## CdSn2Se2Te [I4/mmm]
PET-OMat-S (machine-learned potential) results
remark: without LO-TO splitting
top optical phonon: 104 cm⁻¹

## tetragonal AlMn3Ta2 [P4/mmm, #123], -2.4% (110) biaxial strain
r2SCAN results
net moment: 0.72 μB per atom

## Cu3AgIn5 [I-4m2]
r2SCAN results
reflectance at 589 nm: 72.43 %
refractive index at 589 nm: 1.926
extinction coefficient at 589 nm: 4.402
refractive index at 193 nm: 0.636
extinction coefficient at 193 nm: 1.734

## rhombohedral niobium disulfide (NbS2) [R-3m, #166], -3% [11-20] uniaxial strain
HSE06+D3(BJ) results
density of states within about 0.2 eV of the Fermi level: 0.435 states/eV per atom
mean Fermi velocity: 5.913 10⁵ m/s
energy relative to the unstrained cell: 10.07 meV/atom
uniaxial stress, positive in tension: -5.824 GPa

## monoclinic copper indium diselenide (CuInSe2) [C2/m, #12]
PBEsol results
energy of formation: -0.27 eV per atom
measured: CuInSe2 (I-42d): formation enthalpy -200 kJ/mol

## triclinic C36H30N4 [P-1, #2]
LDA results
remark: doubtful: the cell isn't fully relaxed
volume: 8.9 Å³ per atom
measured: volume 10.29 Å³/atom (296 K, diffraction)

## tetragonal Hg4BeSe5 [I-4, #82], -1.6% (100) biaxial strain
r2SCAN results
volume: 26.2 Å³ per atom

## Hf2PtNiGe2 [R3m]
LDA results
computed band gap: 0.76 eV

## orthorhombic TlCs2Br3 [Immm, #71]
PBEsol results
lowest optical phonon at the zone centre (negative if imaginary): -32.95 cm⁻¹
mean electronic relative permittivity: 3.274
long-wavelength refractive index (mean over directions): 1.810

## tetragonal PdZrSc2 [P4/mmm, #123]
HSE06 results
remark: doubtful: it includes the strain energy of another functional's geometry
energy of formation: -0.50 eV per atom

## LuAuAg [I4mm]
TM results
density of states within about 0.2 eV of the Fermi level: 0.332 states/eV per atom
mean Fermi velocity: 6.714 10⁵ m/s

## orthorhombic Hf13Ba2O22 [Cmce, #64]
MS0 results
density of states within about 0.4 eV of the Fermi level: 0.273 states/eV per atom

## trigonal ZnBa2O3 [P-3m1, #164]
LDA results
remark: doubtful
mean electron mass: 0.62 electron masses

## chalcopyrite CuBSe2, pressurized to 12 GPa
HSE06 results
change in volume: -9.593 %

## tetragonal CoHf4Zr [P4/mmm, #123], cell parameters taken from ZrTi4Co
PBEsol results
density of states within about 0.2 eV of the Fermi level: 0.853 states/eV per atom

## trigonal AlCu6La2 [P-3m1, #164]
MS-PBEl results
remark: doubtful: it includes the strain energy of another functional's geometry
energy of formation: -0.17 eV per atom